First-principles data

When KSc2I6 in P-31m is calculated with DFT (LDA) (remark: doubtful: it includes the strain energy of another functional's geometry), the formation enthalpy is -1.59 eV per atom.
When In2GaAs3 in #12 (at 3 GPa) is calculated with DFT-PBEsol, the a-axis lattice constant is 5.623 Å, the b is 5.466 Å, the c-axis length is 16.24 Å, the density ρ is 6.977 g/cm³, the average nearest-neighbor distance is 2.635 Å and the shortest bond length from In to its first coordination sphere is 2.728 Å.
We ran PET-OMat-S (machine-learned potential) on NiAuAg3In in #187 and found that its min. optical phonon freq. at Γ (imag. as negative) is -34.81 1/cm.
When Cd8S6TeSe in #6 (on the lattice of Hg8S6TeSe) is calculated with DFT-HSE06, the calculated band gap is 1.80 eV.
When Cs3RbOI2 in #71 is calculated with DFT-r2SCAN, the formation enthalpy is -1.59 eV per atom.
We ran PBEsol+DMFT on Ta2Co in I4/mcm (-1.6% uniaxial strain along [001]) and found that its calculated band gap is 0.00 eV. As measured, unstrained Ta2Co (C16, I4/mcm) has a band gap of 0 eV (a metal, no gap).
We ran DFT-HSE06 on CaF2 in #194 (at 8 GPa) and found that its calculated minimum vertical band gap is 8.649 eV. When CaF2 (Fm-3m) at ambient pressure is measured, the smallest direct gap is 12.1 eV (far-UV reflectance).
When Li3MgCr2Pd18 in #107 is calculated with DFT-r2SCAN (remark: not the ground state), the formation enthalpy is -0.25 eV per atom.
We ran LDA (VWN) on LiEuBi in #194 (on the lattice of LiBaBi) (remark: doubtful) and found that its mean density of states in a window of roughly ±0.2 eV centred on E_F is 0.742 states/eV per atom.
We ran HLE17 on MgSnSeTe in #186 and found that its reciprocal of the direction-averaged inverse hole effective mass is 0.599 m_0.
When MnFe4Al3 in #123 (-2% uniaxial strain along [001]) is calculated with HISS (remark: doubtful: it relaxed to a cell whose proportions differ from the given one's by over 8%), the calculated band gap is 0.00 eV.
When Pb2Mg2SSe3 in #99 (+1.5% biaxial strain in the (110) plane) is calculated with SG4 (remark: doubtful), the electron band mass is 0.29 m_0.
We ran PBEsol+DMFT on Ni8CuRhAl10 in I4/mmm (+4.5% biaxial strain in the (001) plane) and found that its largest persistent d-electron local moment in the paramagnet is 0.064 Bohr magnetons, its largest equal-time local magnetic moment of any d shell is 1.078 Bohr magnetons and its m*/m_band is 1.163.
When RuPt6Ni in #123 is calculated with DFT-PBEsol, the min. optical phonon freq. at Γ (imag. as negative) is 86.56 1/cm.
We ran PET-OMat-S (machine-learned potential) on CuAu2AgIn2 in #160 (remark: without LO-TO splitting) and found that its highest phonon wavenumber at q = 0 (without LO–TO splitting) is 151 1/cm.
When Hg5ZnS2Te4 in #156 (-1% uniaxial strain along [1-100]) is calculated with DFT-PBEsol, the energy relative to the unstrained structure is 0.334 meV per atom and the σ (uniaxial, tension positive) is -0.370 GPa.
We ran LDA (VWN) on Au2CdZn in #123 (started as Cmmm) and found that its mean density of states in a window of roughly ±0.2 eV centred on E_F is 0.237 states/eV per atom.
When C6F6 in #14 is calculated with DD-RSH-CAM, the calculated minimum vertical band gap is 7.801 eV.
When HgCdSTe in #160 (-2% biaxial strain in the (0001) plane) is calculated with SG4 (remark: without LO-TO splitting), the highest phonon wavenumber at q = 0 (without LO–TO splitting) is 261 1/cm.
When La3AsOS2 in C2/m is calculated with DFT-HSE06, the calculated minimum vertical band gap is 0.900 eV.
When NbCo2NiSi5 in #156 (+0.5% uniaxial strain along [1-100]) is calculated with DFT-r2SCAN, the a-axis lattice constant is 3.840 Å, the c-axis length is 9.516 Å, the density ρ is 5.617 g/cm³, the average nearest-neighbor distance is 2.316 Å, the shortest bond length from Si to its first coordination sphere is 2.274 Å and the largest Si–ligand distance in the first coordination shell is 2.794 Å.
We ran r²SCAN+rVV10 on TiV2SSe5 in P3m1 and found that its density ρ is 5.165 g/cm³, its average nearest-neighbor distance is 2.484 Å, its a-axis lattice constant is 3.437 Å, its c-axis length is 18.12 Å and its average V-site bond length (6 nearest neighbors) is 2.476 Å.
We ran rVV10 on AgSbS16F6 in #15 (at 0.5 GPa) and found that its min. optical phonon freq. at Γ (imag. as negative) is 24.45 1/cm.
We ran DFT (LDA) on CoPt in P4/mmm (on the lattice of RuPt) and found that its magnetic moment per atom is 1.11 Bohr magnetons per atom. When unstrained CoPt (P4/mmm) is measured, the net moment is 1.2 μB/atom.